First-principles data

wurtzite aluminum nitride | r²SCAN | elastic stiffness coefficient c13 105.8 GPa | elastic stiffness coefficient c33 387.1 GPa | elastic stiffness coefficient c44 124.4 GPa | Voigt-Reuss-Hill Poisson ratio ν_VRH 0.239 | empirically estimated Vickers hardness 20.23 GPa | longitudinal wave velocity of the polycrystalline aggregate 10.92 km s⁻¹; vs measured: C13 99 GPa (wurtzite, 298 K), C33 395 GPa (hexagonal, single crystal, 298 K), C44 124.6 GPa (single crystal, 300 K), Poisson's ratio 0.24 (ceramic), Vickers hardness 1180 kgf/mm² (ceramic, bulk sintered reference), longitudinal speed of sound 10127 m/s (wurtzite)
gallium(II) telluride (R3m) | rev-vdW-DF2 | formation energy from the elements -0.32 eV atom⁻¹; vs measured: GaTe (C2/m): formation enthalpy -78 kJ/mol (298 K, calorimetry)